{"compound": "hexagonal Al₃As₂Sb", "space_group": "P6₃mc", "method": "r2SCAN", "lattice constant a [Å]": 4.121, "lattice constant c [Å]": 20.39}
{"compound": "tetragonal RhCu", "space_group": "I4₁/amd", "system": "Cu(Rh)⁰ defect, 32 atoms/cell", "method": "rev-vdW-DF2", "electronic DOS in a window of about ±0.4 eV centered on the Fermi energy [states/eV per atom]": 1.140}
{"compound": "Ti₂W₃", "system": "film with its surfaces parallel to the (0001) planes, ~9 Å slab cut parallel to the {111} planes of the cubic parent structure", "method": "PBEsol", "E_vac − E_F [eV]": 3.55}
{"compound": "Mn6GeGa", "space_group": "Amm2", "method": "LDA", "remark": "doubtful: it includes the strain energy of another functional's geometry", "formation energy per atom [eV/atom]": 0.04}
{"compound": "chalcopyrite AIS", "method": "PET-MAD-S 1.6 (machine-learned potential)", "G_H [GPa]": 10.48, "Hill Young's modulus E_H [GPa]": 29.54, "C11 [GPa]": 63.55, "C12 [GPa]": 51.82, "C13 [GPa]": 50.09, "C33 [GPa]": 59.93}
{"compound": "tetragonal ordered Sr₀.₇₅Ca₀.₂₅S", "space_group": "P4/mmm", "system": "Se(S) defect (next to 6 Sr), 1/16 substitution", "method": "HSE06", "computed largest energy gap near the Fermi level [eV]": 3.410, "computed E_gap (HOMO-LUMO) [eV]": 3.410}
{"compound": "IrNi2", "space_group": "I4/mmm", "system": "(001) surface, 5.1 Å film", "method": "PET-OMAD-S (machine-learned potential)", "surface energy γ [J/m2]": 2.28}
{"compound": "AmCl3", "space_group": "P63/m", "system": "(10-10) surface, 12.7 Å film", "method": "PBEsol", "remark": "doubtful", "E_vac − E_F [eV]": 6.51}
{"compound": "tetragonal BaAgO₂", "space_group": "P4/mmm", "system": "V(Ag)⁰ defect, 32 atoms/cell", "method": "r2SCAN", "average outward relaxation of the first-neighbor shell around the defect [Å]": 0.153, "maximum host-atom displacement Δr_max [Å]": 0.153}
{"compound": "tetragonal LaScGa₂", "space_group": "P4/mmm", "system": "Li(Ga) defect, 5% Li substitution", "method": "HISS", "electronic DOS in a window of about ±0.4 eV centered on the Fermi energy [states/eV per atom]": 0.446}
{"compound": "tetragonal SrCa₆Mg₂", "space_group": "P4/mmm", "method": "r2SCAN", "electronic DOS in a window of about ±0.4 eV centered on the Fermi energy [states/eV per atom]": 1.018}
{"compound": "cubic barium disilicide", "space_group": "P4₃32", "system": "Ga(Si) defect, 6.25% Ga substitution", "method": "r2SCAN", "remark": "doubtful", "average of the 3 shortest interatomic distances from the doping site [Å]": 2.516}
{"compound": "hexagonal BiSbSi₃S₉", "space_group": "P6₃", "method": "PBEsol", "remark": "doubtful: the cell and its end members may not have kept one structure", "ΔE_mix vs. P63/m Bi₂Si₃S₉ and P63/m Sb₂Si₃S₉ [meV per atom]": 1.367}
{"compound": "AlGeSe", "space_group": "C2/m", "method": "r²SCAN+D3(BJ)", "G_H [GPa]": 22.86, "Hill Young's modulus E_H [GPa]": 56.92, "VRH Poisson's ratio": 0.245}
{"compound": "tetragonal Ag₃CuAl₂", "space_group": "P4mm", "system": "(110) facet, d_slab = 4.3 Å", "method": "GAM", "E_vac − E_F [eV]": 4.12}
{"compound": "trigonal CaCu₂S₂", "space_group": "P3̄m1", "system": "(112̄0) facet, d_slab = 11.5 Å", "method": "r²SCAN+D4", "conduction band minimum below the vacuum level [eV]": 2.40}
{"compound": "monoclinic Co₃Ni₂AgAl₁₅", "space_group": "Cm", "method": "SOGGA11", "electronic DOS in a window of about ±0.4 eV centered on the Fermi energy [states/eV per atom]": 0.476, "spin polarization around the Fermi energy [%]": -8.38, "maximum atom-resolved spin moment [μ_B]": 0.465}
{"compound": "hexagonal TiNbWN₃", "space_group": "P6̄", "system": "V(Ti)⁰ defect, 36 atoms/cell", "method": "r²SCAN+SOC", "remark": "doubtful: the average over energy may be far from the value at the Fermi level itself, and can even change the other way", "electronic DOS in a window of about ±0.4 eV centered on the Fermi energy [states/eV per atom]": 0.159}
{"compound": "monoclinic Sr₂PbS₃", "space_group": "C2/c", "method": "r2SCAN", "mean separation ⟨d⟩ between lead and its 6 closest neighbors [Å]": 3.020}
{"compound": "Os2SiGe", "space_group": "P21", "method": "evGW0@PBEsol", "energy at which optical absorption first reaches 10 per micrometre [eV]": 1.320, "589 nm reflectivity [%]": 48.52, "optical constant n at 589 nm": 5.115, "optical constant k at λ = 589 nm": 1.533, "optical constant n at 193 nm": 3.268, "optical constant k at λ = 193 nm": 2.275}
{"compound": "Pd", "space_group": "R-3m", "method": "PBEsol", "volume [Å3/atom]": 14.6, "observed": "Pd (Fm-3m): volume 14.71 Å³/atom (diffraction)"}
{"compound": "cubic Ta₃NbNi₁₆Al₄", "space_group": "P4̄3m", "method": "BEEF-vdW", "remark": "doubtful: it includes the strain energy of another functional's geometry", "formation energy per atom [eV/atom]": -0.29}
{"compound": "trigonal Hf₃RhCo₂Al₃", "space_group": "P31m", "system": "V(Hf)⁰ defect, 27-atom supercell, elemental reference states", "method": "HSE06", "remark": "doubtful: it includes the strain energy of another functional's geometry", "defect formation energy [eV]": 3.85}
{"compound": "Mn3B4", "space_group": "Immm", "system": "(100) surface, 4.4 Å film", "method": "HSE06", "computed electronic band gap [eV]": 0.00, "observed": "bulk Mn3B4 (Immm): band gap 0 eV (metallic, no gap)"}